First-principles data

We ran HSE06 on Ga$_{6}$ScMg [P4/mmm] and found that its average DOS within approximately ±0.2 eV of the Fermi level is 0.379 states/eV per atom.
When Y6CoBiSb [P-6] (+2% biaxial strain in the (10-10) plane) is calculated with r²SCAN (remark: doubtful: the average over energy may be far from the value at the Fermi level itself, and can even change the other way), the average DOS within approximately ±0.2 eV of the Fermi level is 1.213 states/eV per atom.
When VTaGe [I4/mmm] is calculated with r²SCAN, the average DOS within approximately ±0.2 eV of the Fermi level is 0.757 states/eV per atom.
When WUN$_{4}$ [P4/mmm] (ε$_{biax}$ = +1% in the (001) plane) is calculated with HSE12, the average DOS within approximately ±0.2 eV of the Fermi level is 0.090 states/eV per atom, the total energy per atom referenced to zero strain is 5.149 meV per atom and the avg. in-plane stress (+ = tension) is 7.684 GPa.
When CoMnGe [P6$_{3}$/mmc] is calculated with r²SCAN, the average DOS within approximately ±0.2 eV of the Fermi level is 0.548 states/eV per atom, the spin polarization around the Fermi energy is -10.67 % and the maximum spin magnetic moment on a single atom is 3.410 μ_B. In experiments on CoMnGe (P63/mmc), the ordered moment is 2.4 μB (hexagonal Ni2In-type, for Mn, NMR).
When GaIn$_{4}$Sb$_{5}$ [R$\bar{3}$m] is calculated with HSE06, the average DOS within approximately ±0.2 eV of the Fermi level is 0.515 states/eV per atom.
We ran PBEsol+SOC on AgFeO$_{4}$ [I$\bar{4}$] (ε$_{biax}$ = +1.6% in the (100) plane) and found that its average DOS within approximately ±0.2 eV of the Fermi level is 0.570 states/eV per atom, its maximum spin magnetic moment on a single atom is 0.703 μ_B and its largest absolute orbital contribution to an atom's magnetic moment is 0.015 μ_B.
When Ni2In-type MnFeGe [P63/mmc] is calculated with MGGAC, the average DOS within approximately ±0.2 eV of the Fermi level is 0.726 states/eV per atom, the spin polarization around the Fermi energy is -52.08 % and the maximum spin magnetic moment on a single atom is 3.672 μ_B.